{"compound": "orthorhombic Cs₄Si₃S₃", "space_group": "Fmm2", "method": "PET-OMAD-S (machine-learned potential)", "remark": "without LO-TO splitting", "highest phonon wavenumber at q = 0 (without LO–TO splitting) [cm-1]": 514}
{"compound": "Ta2O5", "space_group": "Pmm2", "method": "DFT-PBEsol", "calculated band gap [eV]": 1.78, "observed": "Ta2O5 (phase not stated): band gap 4.0 eV (n-type)"}
{"compound": "tetragonal ordered Hf₀.₂₅Ti₀.₂₅Zr₀.₅O₂", "space_group": "I4̄2m", "system": "+0.75% (001) biaxial strain", "method": "PET-OMat-S (machine-learned potential)", "strain-induced change in total energy [meV/atom]": 1.841, "mean in-plane stress σ∥ (positive = tensile) [GPa]": 3.462}
{"compound": "monoclinic ordered YSc₀.₅In₀.₅N₂", "space_group": "C2/m", "system": "uniaxial [001] strain of +2.4%", "method": "DFT-PBEsol", "maximum first-shell bond length around indium [Å]": 2.470, "mean transverse normal strain [%]": -0.547}
{"compound": "trigonal Zn₄CuMgO₆", "space_group": "P3m1", "method": "DFT-PBEsol", "remark": "doubtful", "DOS near EF (about ±0.4 eV) [states/eV per atom]": 0.257}
{"compound": "monoclinic ordered TiW₀.₅Mo₀.₅Si₂", "space_group": "Pm", "system": "+2% (001) biaxial strain", "method": "SCAN", "calculated band gap [eV]": 0.00}
{"compound": "wurtzite beryllium telluride", "method": "DFT-PBEsol", "bulk modulus [GPa]": 60, "observed": "BeTe (zinc blende (B3), F-43m): bulk modulus 66.8 GPa (powder, 300 K)"}
{"compound": "tetragonal AlBi₂Pd₃I₂", "space_group": "I4̄m2", "method": "PBE+D3(BJ)", "DOS near EF (about ±0.2 eV) [states/eV per atom]": 0.386}
{"compound": "tetragonal ordered KCaAs₀.₅P₀.₅", "space_group": "P4mm", "method": "PBE0@PBE", "calculated band gap [eV]": 2.76}
{"compound": "hexagonal PtRu", "space_group": "P6̄m2", "system": "-1.5% (112̄0) biaxial strain", "method": "PET-OMat-S (machine-learned potential)", "strain-induced change in total energy [meV/atom]": 7.604, "mean in-plane stress σ∥ (positive = tensile) [GPa]": -5.403}
{"compound": "trigonal GaScYN₃", "space_group": "P3m1", "method": "PET-OMAD-S (machine-learned potential)", "atomic volume [Å3/atom]": 11.6}
{"compound": "trigonal Cr₃Mo₄TiN₈", "space_group": "P3m1", "system": "under 4 GPa pressure", "method": "DFT (r2SCAN)", "volumetric change [%]": -1.103}
{"compound": "orthorhombic ordered AgGaSe₀.₅Te₁.₅", "space_group": "Pmm2", "system": "under 4.5 GPa pressure", "method": "DFT-PBEsol", "lattice parameter a [Å]": 3.904, "cell parameter along the b axis [Å]": 5.568, "length of lattice vector c [Å]": 7.928, "ρ_calc [g cm⁻³]": 7.870, "mean distance to the closest neighbouring atom [Å]": 2.733, "mean Ag-site bond distance (CN = 6) [Å]": 2.807}
{"compound": "2H-gallium(III) arsenide", "method": "bond-order (force field)", "bulk modulus [GPa]": 75, "observed": "GaAs (phase not stated): bulk modulus 76.9 GPa (77 K)"}
{"compound": "trigonal selenium", "system": "+2.4% (112̄0) biaxial strain", "method": "r2SCAN+rVV10", "atomic volume [Å3/atom]": 27.3, "observed": "unstrained Se (P3121): volume 27.26 Å³/atom (diffraction)"}
{"compound": "ordered In₀.₅Ga₀.₅S", "system": "isolated sheet, fixed InGaSe₂ cell", "method": "PBE+D3(BJ)", "remark": "doubtful", "CBM depth below vacuum [eV]": 5.23}
{"compound": "BiSbTe₃", "system": "isolated sheet, -3% in-plane biaxial strain", "method": "DFT-PBEsol", "calculated band gap [eV]": 0.94}
{"compound": "SnSeTe", "system": "sheet, +1.2% biaxial strain in its plane", "method": "DFT-PBEsol", "remark": "without LO-TO splitting", "highest phonon wavenumber at q = 0 (without LO–TO splitting) [cm-1]": 213}
{"compound": "orthorhombic K₃PS₂Se₂", "space_group": "Fmm2", "method": "DFT-PBE", "effective mass of electrons [m_e]": 0.91}
{"compound": "MnSbSe2I", "space_group": "C2/m", "system": "spins ferromagnetic", "method": "r2SCAN0", "max. atomic spin moment ms [Bohr magnetons]": 4.567}
{"compound": "hexagonal MnTa₃S₆", "space_group": "P6₃/mcm", "method": "MACE-MPA-0 (machine-learned potential)", "bulk modulus [GPa]": 50}
{"compound": "rhombohedral Zn₂RbBO₃F₂", "space_group": "R32", "method": "mBJ", "orientationally averaged effective hole mass (harmonic average) [m_e]": 2.696}
{"compound": "monoclinic ordered TiTa₀.₅Nb₀.₅N₂", "space_group": "P2/m", "system": "+1.2% [001]/[010] shear strain", "method": "DFT-PBE", "calculated band gap [eV]": 0.00}
{"compound": "cubic Ta (tantalum metal)", "space_group": "Im3̄m", "system": "+2% biaxial strain in (001), no Poisson relaxation", "method": "DFT (r2SCAN)", "DOS near EF (about ±0.2 eV) [states/eV per atom]": 1.334, "avg. Fermi velocity vF [10⁵ m/s]": 5.762}
{"compound": "orthorhombic In₃PAs₂", "space_group": "Pmm2", "system": "+2% (001) biaxial strain", "method": "r2SCAN+D3(BJ)", "calculated Eg (direct) [eV]": 0.158, "observed": "unstrained In3PAs2 (alloy, F-43m): band gap 0.7 eV (0 K, transmission edge and photoluminescence)"}
{"compound": "monoclinic ordered Ta₁.₅Nb₀.₅O₅", "space_group": "Pm", "system": "+3% [100]/[001] shear strain", "method": "DFT-PBE", "mean distance to the closest neighbouring atom [Å]": 1.901, "min. O–1NN distance [Å]": 1.799, "maximum first-shell bond length around oxygen [Å]": 2.237}
{"compound": "orthorhombic NaMgF₃ (sodium magnesium fluoride)", "space_group": "Pnma", "method": "DFT-PBEsol", "E_f [eV/atom]": -3.23, "observed": "formation enthalpy -1702 kJ/mol (powder, 298 K, precipitation calorimetry)"}
{"compound": "ZrNbCSi", "space_group": "R3m", "method": "vdW-DF2", "DOS near EF (about ±0.2 eV) [states/eV per atom]": 0.672, "avg. Fermi velocity vF [10⁵ m/s]": 3.572}
{"compound": "monoclinic CoNiB₂", "space_group": "P2₁/m", "system": "uniaxial [100] strain of -1.5%", "method": "PET-OMAD-S (machine-learned potential)", "atomic volume [Å3/atom]": 7.6}
{"compound": "rhombohedral ordered Ga₀.₅Al₀.₁₂₅In₀.₃₇₅As", "space_group": "R3m", "method": "DFT (LDA)", "remark": "without LO-TO splitting", "highest phonon wavenumber at q = 0 (without LO–TO splitting) [cm-1]": 350}
{"compound": "Mn2CoCuSb2", "space_group": "R3m", "method": "SCAN", "magnetization M [μB/atom]": 1.34}
{"compound": "tetragonal GaPb₂SbO₆", "space_group": "P4/mmm", "method": "optB88-vdW", "E_f [eV/atom]": -1.59}